Calculated properties

compound  symmetry  system  functional  remark  calculated E_g (direct) [eV]  expt.
BiSbTe3  P21/m  sheet, 2 layers  r²SCAN+D3(BJ)  -  0.745  -
ordered Hf0.5Ti0.5NCl  P21/m  sheet, 1 ML  vdW-DF-cx  -  1.107  -
chalcopyrite-type LiPN2(110)  -  4.8-Å-thick slab  HSE06@PBE  -  4.292  -
wurtzite CdS  P63mc  -  HSE06@PBE  -  2.125  band gap 2.42 eV
antifluorite Na2Se  Fm-3m  (110) surface, 19.3 Å film  HSE06@PBE  -  2.916  -
Zn2GeS4(101)  I-42m  9.3-Å-thick slab  HSE06@PBE  -  3.782  -
4H-SiC(10-10)  -  film thickness: 10.7 Å, termination: H  r2SCAN  -  2.957  bulk SiC (3C, F-43m): smallest direct gap 5.8 eV (X5v-X1c critical point transition, assigned with band calculation, reflectivity)
hexagonal La2O3(0001)  P-3m1  12.1-Å-thick slab  PBEsol  -  4.039  La2O3 (C-form, Ia-3): optical gap 5.6 eV (film, onset of strong absorption, UV absorption edge)
Ga2AlBAs4(11-20)  P3m1  9.6-Å-thick slab  HSE06  -  1.663  -
zinc-blende GaP  F-43m  -  LDA  -  1.752  smallest direct gap 2.88 eV (0 K, optical absorption)
CsLiCrO4(110)  F-43m  11.6-Å-thick slab  PBE0  doubtful  4.562  -
TiWO5  Pmn21  (100) surface, 7.6 Å film  HSEsol  -  3.807  -